the cubic strontium difluoride (110) surface (space group #225) (12.2 Å film) was studied in PBEsol, where its electron affinity equals 0.92 eV.
Within PBEsol, the (110) surface plane of niningerite (magnesium sulphide) (11.0 Å film) is found to have a mean distance to the nearest neighbour of 2.493 Å, a distance between the film's outermost nuclei of 9.311 Å and a shortest distance between two atoms of 2.441 Å.
As$_{\mathrm{Se}}$ in palladium diselenide (PdSe$_2$) (space group #205) (12.5% As) was studied in PBEsol, where its density of states within about 0.4 eV of the Fermi level equals 0.530 states/eV per atom.
InYAl2N4 (space group P3m1) was studied in PBE0, where its computed band gap equals 3.25 eV.
ordered Zn$_{0.25}$Cd$_{0.75}$O (space group #221) was studied in optB88-vdW, where its bulk modulus equals 155 GPa.
Within PBE, a neutral C interstitial in C (space group Fd-3m) (32-atom cell, from the pure elements) is found to have a defect formation energy of 11.31 eV.
Within PBE+D3(BJ), Bi$_{\mathrm{Se}}$ (next to 2 Ti and 1 Zr) in ordered Zr$_{0.5}$Ti$_{0.5}$Se$_2$ (space group #10) (under -1.5% of biaxial strain in the (100) plane, 6.25% Bi) is found to have a lattice constant a of 6.086 Å, a lattice constant b of 3.559 Å, a lattice constant c of 6.171 Å, a mean distance from the doped site to its 3 nearest neighbours of 3.004 Å and a change in volume per atom of 1.904 %.
Within PBEsol, rock-salt thorium nitride is found to have a volume of 16.8 Å³/atom. In the lab, ThN (Fm-3m) shows a volume of 17.07 Å³/atom (diffraction).
Within rev-vdW-DF2, Ge$_{\mathrm{i}}^{0}$ in Si$_2$CGe (space group #25) (32-atom cell, from the pure elements) (remark: doubtful: it includes the strain energy of another functional's geometry) is found to have a defect formation energy of 1.43 eV.
V$_{\mathrm{B}}^{0}$ in B$_2$Te$_5$ (space group #87) (28-atom cell) was studied in PBEsol, where its mean outward shift of the defect site's first shell of neighbours equals 0.115 Å and its largest shift of a host atom equals 0.122 Å.
A thin (101)-oriented layer of platinum monosulfide (PtS) (about 9 Å thick) was studied in PBEsol, where its computed band gap equals 0.30 eV.
The (100) surface of rutile CrO2 (space group P42/mnm) (6.6 Å film) was studied in PBEsol, where its mean distance to the nearest neighbour equals 1.820 Å, its distance between the film's outermost nuclei equals 6.152 Å and its shortest distance between two atoms equals 1.781 Å.